First-principles data

With HSE06, we obtain for BeAg₂SnS₄ (I-42m, tetragonal) a computed smallest direct gap of 1.497 eV.

Calculations on AgTlS (Pnma, orthorhombic) with r2SCAN yield a computed smallest direct gap of 0.629 eV.

With HSE06, we obtain for defect chalcopyrite CdGa₂Se₄ (cell parameters taken from MnGa₂Se₄) a computed smallest direct gap of 2.419 eV. Experimentally, unstrained CdGa2Se4 (I-4) has a smallest direct gap of 2.43 eV (direct, optical absorption).

With HISS+SOC, we obtain for wurtzite CdS (P6₃mc, hexagonal) a computed smallest direct gap of 2.676 eV. Experiment gives it a band gap of 2.4 eV (bulk).

With HSE06, we obtain for rock-salt YN (under biaxial strain of +1.5% in the (001) plane, other dimensions fixed) a computed smallest direct gap of 1.588 eV, an energy relative to the unstrained cell of 8.235 meV/atom and a mean in-plane stress, positive in tension of 5.793 GPa. In the lab, unstrained YN (Fm-3m) shows a smallest direct gap of 1.45 eV (powder, optical absorption edge).

Calculations on Hg₃In₃As₂PSe₃ (Cm, monoclinic) (biaxially strained by +4.5% in the (010) plane) with HISS+SOC yield a computed smallest direct gap of 0.238 eV, an energy relative to the unstrained cell of 45.78 meV/atom and a mean in-plane stress, positive in tension of 5.167 GPa.

Calculations on MgCaTe₂ (P4/mmm, tetragonal) with M11 yield a computed smallest direct gap of 6.117 eV.

With rev-vdW-DF2, we obtain for FrRbAg₂Te₂ (P-3m1, trigonal) (strained +1.12% in shear between [11-20] and [1-100]) a computed smallest direct gap of 0.324 eV.